[DFT (PBE)] ordered Mg0.75Zn0.25O [Cmmm, No. 65]: calculated E_gap = 3.41 eV
[r2SCAN meta-GGA] ordered Mo0.5W0.5S2 [P21/c, No. 14], under 5 GPa pressure: calculated E_gap = 0.00 eV [experiment: Mo0.5W0.5S2 (alloy, P63/mmc) at ambient pressure: band gap 1.4 eV (photoluminescence at ambient conditions)]
[DFT-LDA] VMo3N4 (vanadium molybdenum nitride) [P-3m1, No. 164], (0001) in-plane biaxial strain of +2%: calculated E_gap = 0.00 eV
[HSE06 hybrid DFT] GeSi2C3 [P3m1, No. 156], cell parameters taken from SnSi2C3: calculated E_gap = 2.76 eV
[DFT-LDA] ordered SnS0.75Se0.25, sheet: calculated E_gap = 0.89 eV
[revPBE] TaSTe [F-43m], on the lattice of ReSTe: calculated E_gap = 0.00 eV
[DFT (PBE)] Ga-Ni-Cu compound GaNi2Cu [Fm-3m, No. 225]: calculated E_gap = 0.00 eV
[vdW-DF-C09] 1T-TiSe2, under 4 GPa pressure: calculated E_gap = 0.00 eV [experiment: TiSe2 (1T, normal (undistorted) phase, P-3m1) at ambient pressure: band gap 0.08 eV (single crystal, ARPES)]
[DFT (PBEsol)] Pt-Fe compound PtFe4 [I4/mmm, No. 139]: calculated E_gap = 0.00 eV
[RPBE] PtNiSi2 (platinum nickel silicide) [Pmc21, No. 26], (001) in-plane biaxial strain of -1.5%: calculated E_gap = 0.00 eV
[PBE0@PBE] CdZn3S4 [Pm]: calculated E_gap = 3.70 eV [experiment: Cd0.25Zn0.75S (alloy, P63mc): band gap 3.2 eV (film, optical absorption)]
[GW (G0W0@PBE)] alpha-WO3 [P4/nmm, No. 129], (001) in-plane biaxial strain of -2%: calculated E_gap = 1.24 eV [experiment: WO3 (P21/c): band gap 2.6 eV (n-type)]
[r2SCAN meta-GGA] Ba2CuTeSe6 [I4/m, No. 87], under 1.5 GPa pressure: calculated E_gap = 0.00 eV
[DFT (PBE)] ZnFe2HfO6 (zinc iron hafnium oxide) [R3, No. 146], +0.75% shear, axes [0001] and [11-20]: calculated E_gap = 0.82 eV
[HSE06 hybrid DFT] CaTiO3 (calcium titanium oxide) [R-3, No. 148]: calculated E_gap = 5.42 eV [experiment: CaTiO3 (perovskite): band gap 3.5 eV (approximate value)]
[GW (G0W0@PBE)] calcite-type InBO3 [R-3c]: calculated E_gap = 4.49 eV [experiment: band gap 5.3 eV (calcite type, powder)]